Calculated properties

| crystal | space group | system | expt. | functional | remark | result |
|---|---|---|---|---|---|---|
| SrIBr | P4/nmm | - | SrIBr (Pnma): optical gap = 5.7 eV (78 K) | LAK | - | theoretical smallest direct gap 3.548 eV |
| GaAlSe3 | Cm | - | - | MACE-MPA-0 (machine-learned potential) | - | lowest optical phonon at the zone centre (negative if imaginary) 48.96 cm⁻¹ |
| Ru2SrBaO6 | P4/mmm | - | - | MACE-MPA-0 (machine-learned potential) | - | volume 13 Å³ per atom |
| BeCd3Se2Te2 | P3m1 | - | - | DFT-LDA | - | theoretical smallest direct gap 0.210 eV |
| bct elemental tin | I4/mmm | Immm starting geometry | Sn (tetragonal (white tin), I41/amd): Young's modulus = 53 GPa; Sn (tetragonal, I41/amd): Poisson's ratio = 0.33 (298 K); Sn (β, I41/amd): shear modulus = 18.4 GPa (293 K) | r²SCAN | - | density of states within about 0.2 eV of the Fermi level 0.504 states/eV per atom; mean Fermi velocity 16.01 10⁵ m/s; shear modulus (Hill average) 11.57 GPa; Young's modulus (Hill average) 32.25 GPa; energy relative to the β-tin structure 101.4 meV/atom; Poisson's ratio (Hill average) 0.394 |
| AlN | F-43m | - | AlN (F-43m): static permittivity = 8.07 (film, from the ellipsometric dielectric function) | GGA-PBE | - | static dielectric constant 9 |
| niobium mononitride | Fm-3m | - | volume = 10.47 Å³/atom (diffraction) | r²SCAN | - | volume 11 Å³ per atom |
| beta-Ge3N4 | P63/m | - | Ge3N4 (phase not stated): formation enthalpy = -15.7 kcal/mol, or -0.0973 eV/atom (298 K) | GGA-PBEsol | doubtful: it includes the strain energy of another functional's geometry | formation energy -0.2 eV per atom |
| Cu5CdVO6 | Cc | - | - | PBE+U | - | lattice constant a 5.584 Å; lattice constant b 9.701 Å; lattice constant c 11.34 Å; β of the conventional cell 90.40 ° |
| ordered W0.25Mo0.75O3 | - | freestanding sheet, under an in-plane biaxial strain of +1% | - | r²SCAN | - | hole mass (harmonic mean over directions) 1.202 m_e; energy relative to the unstrained cell 0.222 meV/atom; mean in-plane stress, positive in tension 1.652 N/m |
| SnSi2 | Fm-3m | - | - | GGA-PBEsol | - | density 4.288 g/cm³; mean distance to the nearest neighbour 2.802 Å; lattice constant a 6.470 Å; shortest distance from Sn to another atom 2.802 Å |
| zinc tin nitride | P-6m2 | - | - | rVV10 | - | formation energy 0.7 eV per atom |